Computed values

## TiTaAl2 (Pmmm)
GGA-PBEsol results
unit-cell parameter a: 2.812 angstrom
cell parameter along the b axis: 4.069 angstrom
unit-cell edge length c: 5.606 angstrom

## wurtzite CuCl (P63mc), (11-20) surface, 7.6 Å film
GGA-PBE results
specific surface energy: 0.00 J m⁻²

## HfZrGe2O8 (I-4), neutral O vacancy (site 2 of 2), 24-atom cell
HSE results
calculated widest gap in the density of states around EF: 3.804 eV
calculated occupied-unoccupied gap: 3.804 eV

## orthorhombic Mg3RuC4(1 0 0) (Immm, #71), thickness t = 3.4 Å
PET-OMat-S (machine-learned potential) results
specific surface energy: 0.96 J m⁻²

## Ru2Ir (C2/m), (001) surface, 6.2 Å film
GGA-PBE results
E_vac − EF: 5.01 eV

## trigonal Ga2AlP3 (P3m1, #156), Ga_i^{×}, pure-element reservoirs, 36-atom supercell
rSCAN results
remark: doubtful: it includes the strain energy of another functional's geometry
defect formation enthalpy ΔHf: 3.38 eV

## Mg2SnGeO6 (Cm)
GGA-PBEsol results
ΔHf: -2.02 eV per atom

## Mg4Te3S (Pm-3m)
HSE06@PBE results
calculated E_gap: 1.16 eV

## monoclinic MoReS4 (Pm, #6)
r2SCAN+D3(BJ)-ATM results
N(E) within ~0.2 eV of EF: 0.497 states/eV per atom

## HfTi3N4 (Cmmm), O substituting for N (next to 1 Hf and 5 Ti), 12.5% O
MS2 results
N(E) within ~0.4 eV of EF: 0.361 states/eV per atom

## trigonal SnSi2CGe2 (P3m1, #156), Ga_Sn, site fraction 1/4
PET-OMat-S (machine-learned potential) results
substitution energy E_sub: -0.11 eV

## rocksalt strontium telluride(1 1 0) (Fm-3m, #225), thickness t = 9.4 Å
HSE06+D3(BJ) results
electron affinity: 2.25 eV
observed: SrTe (Fm-3m): electron affinity 2.4 eV (temperature dependence of conductivity and thermionic emission)

## monoclinic Hf3S5Se (Cm, #8), 2D slab, layer number N = 1
r2SCAN+D3(BJ) results
cleavage energy: 0.32 J m⁻²

## Cd2STe (P3m1)
SevenNet-l3i5 (machine-learned potential) results
average volume per atom: 31.0 Å³ per atom

## monoclinic Hf2N2O(0 0 1) (C2/c, #15), thickness t = 9.6 Å
DFT-LDA results
IP: 2.98 eV

## trigonal ordered Cd0.5Zn0.5O (P3m1, #156), V_Zn^{×} (site 2 of 2), 32 atoms/cell
PBEsol+D3 results
net μ_spin per cell: 1.924 μ_B
highest spin magnetic moment among all atomic sites: 0.367 μ_B

## PbSi3Ge4 (P-4m2)
GGA-PBEsol results
N(E) within ~0.4 eV of EF: 0.117 states/eV per atom

## monoclinic TaNbMoWAs8 (Cm, #8)
GGA-PBEsol results
average volume per atom: 17.2 Å³ per atom

## Ta2O5 (Cmmm), neutral O vacancy (site 1 of 3), 28-atom cell, Ta-rich
GGA-PBE results
remark: doubtful: it includes the strain energy of another functional's geometry
defect formation enthalpy ΔHf: 1.76 eV

## orthorhombic AlGa2As3 (Cmc2_1, #36)
GGA-PBEsol results
min. optical phonon freq. at Γ (imag. as negative): 56.77 cm-1

## monoclinic Si6GeCSn4 (C2, #5)
PET-OMAD-S (machine-learned potential) results
average volume per atom: 22.4 Å³ per atom

## hexagonal Al2CO (aluminum monoxycarbide) (P-6m2, #187), N_C, site fraction 1/8
r²SCAN results
unit-cell parameter a: 3.429 angstrom
unit-cell edge length c: 4.093 angstrom
average distance from the dopant site to its 5 nearest neighbors: 2.023 angstrom
change in cell volume per atom: 0.233 %

## RbCl (Pm-3m)
GGA-PBEsol results
calculated Eg^dir: 5.025 eV
observed: RbCl (rock salt, Fm-3m): band gap 8.5 eV (mostly low-temperature values)

## zincblende aluminum nitride(1 1 0), thickness t = 6.2 Å
PET-OMat-S (machine-learned potential) results
specific surface energy: 2.25 J m⁻²